DFT-r2SCAN gives AlBeOs2 (space group Fm-3m, cubic) a density of 14.04 g cm⁻³, an energy above the convex hull of competing phases of 250 meV atom⁻¹, a crystal binding energy relative to isolated atoms of 6.04 eV/atom and a total density of states (TDOS) at EF of 0.72 per eV per atom.
DFT-r2SCAN gives MoTeO6 (space group Pc, monoclinic) (remark: without LO-TO splitting) a highest optical phonon frequency at Γ of 1022 1/cm.
r²SCAN+rVV10 gives Na2GeSe3 (space group Cmc2_1, orthorhombic) a total magnetic moment per atom of 0.0 μB per atom.
PBEsol with the coupling to phonons gives In2ThLa5 (space group P4/mmm, tetragonal) a Sommerfeld coefficient of 66.72 mJ/(mol K²).
DFT-r2SCAN gives HfMgY2Sb2 (space group P-4m2, tetragonal) a resistivity ρ at 300 K of 52 micro-ohm cm.
DFT-HSE06 gives Li8CuN3 (space group P6/mmm) a computed Eg of 1.5 eV.
r²SCAN+rVV10 predicts that NbP (niobium phosphide) (space group Fm-3m, cubic) has a formation enthalpy of -0.7 eV/atom.
r²SCAN+rVV10, from the optical spectrum gives WTa4Te2 (space group I4/mmm, tetragonal) a free-carrier plasma energy of 2.91 eV.
DFT-r2SCAN gives Ti3PtN2 (space group P6_3/mmc, hexagonal) a volume of 12 Å³ per atom.
PBEsol, for the best-conducting or the mean polarisation predicts that AlCo2B2 (space group Cmmm, orthorhombic) (wavelength: 450, thickness: 10) has a lowest plasmon energy for the electric field along the most conductive direction or averaged over directions of 23.15 eV.
DFT-r2SCAN predicts that V2Zr2O9 (space group Cmce, orthorhombic) has a volume of 15 Å³ per atom.
a learned potential, harmonic, on a structure that the potential relaxed and DFT didn't gives CdCsP (space group P6_3/mmc, hexagonal) a lowest zone-center optical phonon frequency (MLIP, imaginary shown as negative) of 46 1/cm, a MLIP highest zone-center phonon frequency without the non-analytical correction of 281 1/cm, a phonon ω_min over cell-doubling q (ML potential, < 0 if imaginary) of 26 1/cm, a largest imaginary phonon frequency from a machine-learning potential (given as negative, 0 if none) of 0 1/cm, a maximum phonon frequency (machine-learning potential) of 328 1/cm and a mean phonon frequency ⟨ω⟩ (MLIP) of 126 1/cm.
r²SCAN+rVV10, for one domain at 0 K predicts that ordered GaSn0.5Si0.5S3 (space group P1, triclinic) has an abs(d33) of 3.4 pC/N.
r²SCAN, of the electrons alone predicts that HgLi2Se2 (space group C2/m, monoclinic) has a birefringence of 0.739 and a refractive index of 2.405.
DFT-r2SCAN predicts that Cu6BaP2 (space group P4/mmm, tetragonal) has a computed Eg of 0.0 eV.
Measurements on HgK (P-1) find a volume of 36.73 Å³/atom (diffraction). DFT-r2SCAN gives HgK (space group P-1, triclinic) a volume of 37 Å³ per atom.